Calculated properties

tetragonal BeGaAlTe$_{4}$ (I-4) by HISS+SOC → calculated direct gap E$_{g}$,dir 2.364 eV
orthorhombic Ga$_{2}$NP (Pmm2) by SCAN0 → calculated direct gap E$_{g}$,dir 1.033 eV
hexagonal ZnTe (P6$_{4}$22), +2.4% (11-20) biaxial strain, out-of-plane dimension fixed by BEEF-vdW (remark: doubtful: the gap is so narrow that the bands may be crossed or inverted) → calculated direct gap E$_{g}$,dir 0.083 eV [observed: unstrained ZnTe (F-43m): band gap = 2.39 eV (2 K)]
orthorhombic ZrSi$_{2}$C$_{3}$ (Pmm2) by PBEsol (remark: doubtful: the gap is so narrow that the bands may be crossed or inverted) → calculated direct gap E$_{g}$,dir 0.553 eV
monoclinic KLiSnS$_{2}$ (C2/m), at 1 gigapascals by DD-RSH-CAM → calculated direct gap E$_{g}$,dir 3.117 eV
monoclinic ScO$_{2}$ (C2/m), +3% strain applied along the [100] axis by HSE06 → calculated direct gap E$_{g}$,dir 5.373 eV, E$_{strain}$ 7.398 meV atom⁻¹, uniaxial stress σ (positive in tension) 7.601 GPa
rhombohedral In$_{6}$WO$_{12}$ (R-3), -1.2% strain applied along the [0001] axis by PBE0 → calculated direct gap E$_{g}$,dir 4.495 eV
TaPO5 (P4/nmm) by WC → calculated direct gap E$_{g}$,dir 4.236 eV
trigonal As$_{2}$Se$_{3}$ (P-3m1), at 1 gigapascals by LDA → calculated direct gap E$_{g}$,dir 0.197 eV [observed: As2Se3 (phase not stated) at ambient pressure: smallest direct gap = 2.0 eV (single crystal, 300 K, optical absorption)]
rhombohedral Al$_{8}$PAs$_{3}$Sb$_{4}$ (R3m) by HSE06 → calculated direct gap E$_{g}$,dir 1.090 eV
orthorhombic HfO$_{2}$ (Pca2$_{1}$) by HSE06 → calculated direct gap E$_{g}$,dir 6.252 eV [observed: HfO2 (monoclinic, P21/c): smallest direct gap = 5.61 eV (powder, 300 K, diffuse reflectance)]
tetragonal Pb$_{3}$Sn$_{2}$SeTe$_{4}$ (I4mm), at 6 gigapascals by HSE06 (remark: doubtful: the gap is so narrow that the bands may be crossed or inverted) → calculated direct gap E$_{g}$,dir 0.065 eV